First-principles data

- H1 Lu1 S1 (P-6m2): DFT-PBEsol heat of formation -1.6 eV/atom
- Hf1 Ni4 Pt1 (F-43m): DFT-r2SCAN DOS near E<sub>F</sub> (about ±0.2 eV) 0.906 states/eV per atom
- Mg6 Se3 Te4 Zn1 (R3m): DFT-r2SCAN hole eff. mass (directional harmonic avg.) 0.502 mₑ
- In8 P5 Sb3 (Pm): PET-OMAD-S (machine-learned potential) volume 28 Å^3/atom
- orthorhombic LaScO<sub>3</sub> (Pnma): DFT-HSE06 theoretical band-gap energy 5.8 eV; vs measured: band gap = 6.0 eV (onset of optical conductivity)
- Ag3CuS2 (R-3m): PET-OMat-S (machine-learned potential) bulk modulus B 47 GPa
- Cl1 F3 Pd1 Rb2 (Amm2), with the lattice vectors of K<sub>2</sub>PdF<sub>3</sub>Cl: DFT-HSE06 theoretical band-gap energy 3.6 eV
- Ca4 Li2 N1 P1 Se2 (I4/mmm): vdW-DF effective mass of electrons 0.25 mₑ
- Br1 La1 O4 Sb2 (P4/mmm): vdW-DF-cx bulk modulus B 77 GPa
- fluorite-type CoSi<sub>2</sub> (Fm-3m), uniaxial [111] strain of -3%: DFT-HSE06 theoretical band-gap energy 0.0 eV
- Cu5 Ni1 Pt2 (I4/mmm), +2% equibiaxial strain in (100), other strain components zero: DFT-r2SCAN (remark: without LO-TO splitting) highest optical phonon frequency at Γ 236 cm^-1
- NbIr (P4/mmm), -0.5% uniaxial strain along [100]: PBEsol+DMFT highest long-lived on-site d-electron moment in the paramagnetic (PM) phase 0.095 μ_B, largest instantaneous d-shell magnetic moment 1.714 μ_B, mass enhancement m*/m 1.074
- Hg5 S2 Se2 Te1 (I-4m2): DFT-PBEsol volume 28 Å^3/atom
- Cr2 Ni3 P3 Pd1 (Amm2): HSEsol theoretical band-gap energy 0.0 eV
- Si4 Sn1 (R-3m): DFT-r2SCAN frequency of the lowest Γ-point optical mode (negative values denote imaginary frequencies) 49.24 cm^-1, lattice thermal conductivity at room temperature, averaged over x, y and z 47.61 W/(m·K), phonon thermal conductivity perpendicular to the c-axis at room temperature 58.92 W/(m·K), κ<sub>L</sub>,c(300 K) 24.99 W/(m·K), average lattice thermal conductivity of the isotopically pure crystal at room temperature 53.64 W/(m·K)
- La3YO6 (Cm): DFT-HSE06 volume 16 Å^3/atom